Simulation summary

Experimentally, As (R-3m) at ambient pressure has a volume of 21.33 Å³/atom (78 K, diffraction).
Task: estimate the HSE06+D3(BJ) result for gray arsenic [No. 166] (0.5 GPa).
Answer: atomic volume 20 Å^3/atom

Q: What does DFT-r2SCAN give for SnTi3 [No. 59] ([001] axis strained uniaxially by +2%)?
A: The atomic volume is 18 Å^3/atom.

Task: estimate the DFT-PBEsol result for BaLuLiTe3 [P21/m].
Answer: atomic volume 32 Å^3/atom

Task: estimate the MEAM (force field) result for Si13C [No. 44] (10 GPa).
Answer: atomic volume 17 Å^3/atom

Q: What does r2SCAN+D3(BJ) give for β-O [R-3m] (at 1 GPa) (remark: doubtful: the pseudopotential, basis or grid may have caused an error)?
A: The atomic volume is 15 Å^3/atom.

Task: estimate the HISS result for CoZrAs [No. 129].
Answer: atomic volume 17 Å^3/atom

Q: What does EAM (force field) give for Cu4AgNi2 [No. 44]?
A: The atomic volume is 13 Å^3/atom.

Q: What does DFT-r2SCAN give for La3CuSiS7 [P63]?
A: The atomic volume is 23 Å^3/atom.

Task: estimate the DFT (LDA) result for PdIr5 [No. 123].
Answer: atomic volume 14 Å^3/atom

Task: estimate the DFT (LDA) result for VTaSi2As2 [No. 99] ((110) plane strained biaxially by +1.2%).
Answer: atomic volume 15 Å^3/atom

Task: estimate the DFT-PBEsol result for Mo2Sr2NO5 [No. 123].
Answer: atomic volume 12 Å^3/atom

Task: estimate the MACE-MPA-0 (machine-learned potential) result for Ga3ZnNi4La2 [No. 115].
Answer: atomic volume 18 Å^3/atom

Task: estimate the DFT-r2SCAN result for Sn4Cu3Au [No. 164] ([11-20] axis strained uniaxially by -0.5%).
Answer: atomic volume 20 Å^3/atom

Q: What does DFT-PBEsol give for FeTa6Sb2 [No. 189]?
A: The atomic volume is 18 Å^3/atom.

Task: estimate the BEEF-vdW result for AgCu [P4/mmm] (+2% uniaxial strain along [100]).
Answer: atomic volume 16 Å^3/atom

When unstrained PbO (P4/nmm) is measured, the volume is 19.65 Å³/atom (30 K, diffraction).
Q: What does DFT (LDA) give for alpha-lead(II) oxide [No. 129] ([110] axis strained uniaxially by -2%)?
A: The atomic volume is 19 Å^3/atom.

Task: estimate the r2SCAN+rVV10 result for ZnRu3Hf4 [No. 123].
Answer: atomic volume 17 Å^3/atom

Q: What does OFR2 give for cadmium gallate spinel (4 GPa)?
A: The atomic volume is 11 Å^3/atom.

Q: What does DFT-PBEsol give for IrCr [No. 123]?
A: The atomic volume is 13 Å^3/atom.

Task: estimate the DFT-PBEsol result for ordered Mg0.4Zn0.6S0.4Se0.6 [No. 44].
Answer: atomic volume 22 Å^3/atom

Task: estimate the DFT-HSE06 result for Sc4PdPt2Ga [R-3m].
Answer: atomic volume 18 Å^3/atom

Task: estimate the DFT-r2SCAN result for Ni3PdZr3P4 [No. 6].
Answer: atomic volume 15 Å^3/atom

Experimentally, NiLa2O4 (I4/mmm) has a volume of 13.61 Å³/atom (diffraction).
Task: estimate the PET-OMat-S (machine-learned potential) result for HTT NiLa2O4.
Answer: atomic volume 14 Å^3/atom

Q: What does DFT-r2SCAN give for D03 triiron aluminide ((111) plane strained biaxially by -2%) (remark: doubtful)?
A: The atomic volume is 12 Å^3/atom.